First-principles data

In the lab, GaP (P63mc) shows a = 3.839, c = 6.34 Å (nanostructure, powder X-ray diffraction). In the lab, GaP (cubic -43m, F-43m) shows a density of 4130 kg/m³. At the DFT (PBE) level, wurtzite gallium monophosphide in P6_3mc, no. 186 shows a lattice constant a of 3.880 Å, a lattice constant c of 6.394 Å, a density of 4.012 g/cm³, a mean distance to the nearest neighbour of 2.380 Å, a shortest distance from Ga to its first shell of neighbours of 2.380 Å and a longest distance from Ga to its first shell of neighbours of 2.392 Å. At the DFT (r2SCAN) level, W2Mo5 intermetallic in C2/m, no. 12 (under 5 GPa pressure) shows a lattice constant a of 9.443 Å, a lattice constant b of 4.437 Å, a lattice constant c of 5.209 Å, a density of 12.96 g/cm³, a mean distance to the nearest neighbour of 2.717 Å and a shortest distance from W to its first shell of neighbours of 2.717 Å. According to DFT (PBE), PbGa2O4 in Cc (+0.75% biaxial strain in the (001) plane) has a lattice constant a of 5.382 Å, a lattice constant b of 9.601 Å, a lattice constant c of 8.685 Å, a density of 6.077 g/cm³, a mean distance to the nearest neighbour of 1.929 Å and a shortest distance from Pb to its first shell of neighbours of 2.306 Å. At the DFT (PBEsol) level, tin arsenide (Sn3As2) in Pn-3m, no. 224 shows a lattice constant a of 6.687 Å, a density of 5.619 g/cm³, a mean distance to the nearest neighbour of 2.896 Å, a shortest distance from Sn to its first shell of neighbours of 2.896 Å and a longest distance from Sn to its first shell of neighbours of 2.896 Å. At the DFT (PBE) level, an ultrathin sheet of tungsten molybdenum telluride (WMoTe4) shows a lattice constant a of 3.548 Å, a lattice constant b of 6.145 Å, a mean distance to the nearest neighbour of 2.731 Å and a height between the outermost atoms of 3.618 Å. At the DFT (PBE) level, Zr9CoNi6Tl14 intermetallic in Fm-3m, no. 225 shows a lattice constant a of 13.61 Å. At the DFT (r2SCAN) level, In5PAs4 in I-4m2, no. 119 (uniaxial [110] strain of +3%) shows a lattice constant a of 4.338 Å, a lattice constant c of 29.98 Å, a density of 5.330 g/cm³, a mean distance to the nearest neighbour of 2.631 Å, a shortest distance from As to its first shell of neighbours of 2.647 Å and a longest distance from As to its first shell of neighbours of 2.649 Å. In the lab, CaNiSi2O6 (C2/c) shows a = 9.734, b = 8.891, c = 5.228 Å (single crystal, single-crystal X-ray diffraction, on the paper's own axes). According to DFT (PBE), CaNiSi2O6 in C2/c (+1% uniaxial strain along [001]) has a lattice constant a of 9.890 Å, a lattice constant b of 8.974 Å, a lattice constant c of 5.349 Å, a density of 3.669 g/cm³, a mean distance to the nearest neighbour of 1.746 Å and a shortest distance from Si to its first shell of neighbours of 1.608 Å. In experiments on unstrained IrMnSb (C1_b half-Heusler, F-43m), a = 6.164 Å (298 K). At the DFT (PBEsol) level, half-Heusler IrMnSb in F-43m, no. 216 (under biaxial strain of +2.25% in the (111) plane) shows a lattice constant a of 6.076 Å, a density of 10.94 g/cm³, a mean distance to the nearest neighbour of 2.588 Å, a shortest distance from Mn to its first shell of neighbours of 2.576 Å, a longest distance from Mn to its first shell of neighbours of 2.649 Å and a strain normal to the (111) plane of -2.305 %. According to PBE+D3(BJ), bismuth disulfide (BiS2) in C2/m, no. 12 (under biaxial strain of -2% in the (001) plane) has a lattice constant a of 15.48 Å, a lattice constant b of 3.917 Å, a lattice constant c of 11.22 Å, a density of 6.673 g/cm³, a mean distance to the nearest neighbour of 2.471 Å and a shortest distance from S to its first shell of neighbours of 2.047 Å. Experimentally, MgGa2O4 (spinel, Fd-3m) has a density of 5.298 g/cm³ (X-ray density). According to DFT (PBEsol), inverse spinel magnesium gallium oxide in Imma, no. 74 has a lattice constant a of 5.826 Å, a lattice constant b of 5.917 Å, a lattice constant c of 8.258 Å, a density of 5.315 g/cm³ and a mean distance to the nearest neighbour of 1.912 Å. According to DFT (r2SCAN), Sn3Si3C2Ge4 in Pmm2 (+2% biaxial strain in the (100) plane) has a lattice constant a of 3.740 Å, a lattice constant b of 3.955 Å, a lattice constant c of 16.68 Å, a density of 5.082 g/cm³, a mean distance to the nearest neighbour of 2.322 Å and a shortest distance from Ge to its first shell of neighbours of 2.371 Å.